Simulation summary

| crystal | symmetry | case | functional | remark | result | lab value |
|---|---|---|---|---|---|---|
| rhombohedral AlIn₄N₅ | R3m, no. 160 | - | DFT-HSE06 | - | E_f -0.15 eV atom⁻¹ | - |
| BiAlF6 | R-3 | at 16 GPa | DFT-HSE06 | - | lowest zone-center optical phonon frequency (negative if imaginary) 88.35 cm⁻¹ | - |
| trigonal AlGa₇N₅As₃ | P3m1, no. 156 | - | DFT-PBEsol | - | Debye temperature (elastic) 402.5 K | - |
| MgCdO2 | R-3m | +2.4% biaxial strain in the (0001) plane | PET-OMAD-S (machine-learned potential) | - | average lattice thermal conductivity at 300 K 5.419 W/(m·K); lattice thermal conductivity perpendicular to the c axis at 300 K 5.439 W/(m·K); c-axis lattice thermal conductivity at 300 K 5.379 W/(m·K); average lattice thermal conductivity of the isotopically pure crystal at 300 K 5.504 W/(m·K) | - |
| Pt2NiAl3 | R3m | +0.5% biaxial strain in the (11-20) plane | DFT-HSE06 | - | near-Fermi-level density of states (DOS, window half-width ≈ 0.2 eV) 0.352 states/eV per atom; energy difference ΔE with respect to the unstrained lattice 0.257 meV atom⁻¹; average in-plane stress (tensile positive) 0.527 GPa | - |
| TaVSi2As2 | P4mm | - | DFT-HSE06 | - | bulk modulus B 172 GPa | - |
| rhombohedral Ag₃K₃AsP | R3m, no. 160 | - | DFT-r2SCAN | - | E_f -0.43 eV atom⁻¹ | - |
| tetragonal Al₂InP₂As | I4̄m2, no. 119 | -4.5% biaxial strain in (110), no Poisson relaxation | DFT-HSE06 | - | theoretical smallest valence-to-conduction band gap at the same k-point 2.248 eV; energy difference ΔE with respect to the unstrained lattice 56.37 meV atom⁻¹; average in-plane stress (tensile positive) -9.600 GPa | - |
| monoclinic scandium(III) sulfide (Sc₂S₃) | C2/m, no. 12 | - | DFT-r2SCAN | - | lowest zone-center optical phonon frequency (negative if imaginary) 128.6 cm⁻¹; average lattice thermal conductivity at 300 K 5.324 W/(m·K); average lattice thermal conductivity of the isotopically pure crystal at 300 K 5.339 W/(m·K) | - |
| orthorhombic VZnCaO₄ | Imma, no. 74 | - | DFT-HSE06 | - | E_f -2.35 eV atom⁻¹ | - |
| ZrIn3 | I4/mmm | - | HSEsol | - | near-Fermi-level density of states (DOS, window half-width ≈ 0.2 eV) 0.295 states/eV per atom; mean carrier speed at the Fermi energy 7.641 10⁵ m/s | - |
| YLaAgCu | F-43m | - | DFT-HSE06 | doubtful | mean carrier speed at the Fermi energy 4.766 10⁵ m/s | - |
| kesterite-type copper magnesium tin sulfide | - | - | DFT-PBEsol | - | volume per atom 20.2 Å³/atom | - |
| Hg4SSeTe2 | P3m1 | - | DFT-HSE06 | - | volume per atom 31.5 Å³/atom | - |
| double perovskite ErBa₂SbO₆ | - | - | MACE-MPA-0 (machine-learned potential) | - | volume per atom 15.2 Å³/atom | volume 14.80 Å³/atom (diffraction) |
| rhombohedral sodium yttrium oxide (NaYO₂) | R3m, no. 160 | - | vdW-DF2 | - | volume per atom 15.2 Å³/atom | NaYO2 (C2/c): volume 13.62 Å³/atom (diffraction) |
| ZnIn4As4Se | R3m | - | DFT-PBEsol | - | lowest zone-center optical phonon frequency (negative if imaginary) 30.10 cm⁻¹; average lattice thermal conductivity at 300 K 8.849 W/(m·K); lattice thermal conductivity perpendicular to the c axis at 300 K 9.077 W/(m·K); average lattice thermal conductivity of the isotopically pure crystal at 300 K 8.904 W/(m·K) | - |
| Tl2SCl6 | Fm-3m | - | PET-OMAD-S (machine-learned potential) | - | E_f -0.60 eV atom⁻¹ | - |
| tetragonal SnCu₂AgAu₂ | P4̄m2, no. 115 | - | DFT-PBEsol | without LO-TO splitting | maximum zone-center phonon frequency (no LO-TO splitting) 184 cm⁻¹ | - |
| Rb2TeBr6 | I4/m | - | DFT-HSE06 | - | lattice parameter along the a axis 7.720 Å; unit-cell parameter c 11.20 Å; crystal density 3.869 g cm⁻³; average distance from each atom to its closest neighbor 2.913 Å | - |
| trigonal AgScS₂ | P3m1, no. 156 | - | DFT-HSE06 | - | theoretical band gap Eg 2.61 eV | - |
| CdIn4P4Se | R3m | - | DFT-PBEsol | - | volume per atom 25.9 Å³/atom | - |
| rhombohedral MoNa₂Br₆ | R3̄, no. 148 | - | DFT-r2SCAN | - | near-Fermi-level density of states (DOS, window half-width ≈ 0.2 eV) 0.373 states/eV per atom; spin polarization near EF 100 %; maximum local spin moment 1.686 μB | - |
| monoclinic AuK₅Br₄ | C2/m, no. 12 | - | DFT-PBEsol | - | lowest zone-center optical phonon frequency (negative if imaginary) 34.05 cm⁻¹; direction-averaged optical dielectric constant 2.868; polarization-averaged long-wavelength refractive index 1.693 | - |
| alpha-SnSe | Pnma | +1.6% uniaxial strain along [100], other dimensions held | PBEsol0 | - | theoretical band gap Eg 1.61 eV | unstrained SnSe (orthorhombic, Pnma): band gap 0.9 eV |
| tetragonal Al₂Co₃Hf | P4/mmm, no. 123 | - | DFT-PBEsol | - | lowest zone-center optical phonon frequency (negative if imaginary) 102.6 cm⁻¹ | - |
| HfAsP | P4/nmm | - | DFT-r2SCAN | - | near-Fermi-level density of states (DOS, window half-width ≈ 0.2 eV) 0.327 states/eV per atom | - |
| trigonal HgCd₂Se₂Te | P3m1, no. 156 | - | DFT-r2SCAN | - | volume per atom 31.0 Å³/atom | - |
| tetragonal GaSc₂ | I4/mmm, no. 139 | - | DFT-PBEsol | - | electron-phonon resistivity at 300 K 48.5 uOhm cm | - |
| cubic PdNi₃Si₈ | Pm3̄m, no. 221 | - | HSEsol | doubtful: it includes the strain energy of another functional's geometry | mixing enthalpy with respect to Fm3̄m NiSi₂ and Fm3̄m PdSi₂ 16.11 meV atom⁻¹ | - |
| monoclinic Na₃Ag₂H₅ | C2/m, no. 12 | - | BEEF-vdW | - | electron band mass 0.75 m₀ | - |
| orthorhombic sodium hydrogen selenide (NaHSe) | Amm2, no. 38 | - | AK13 | - | electron band mass 0.80 m₀ | - |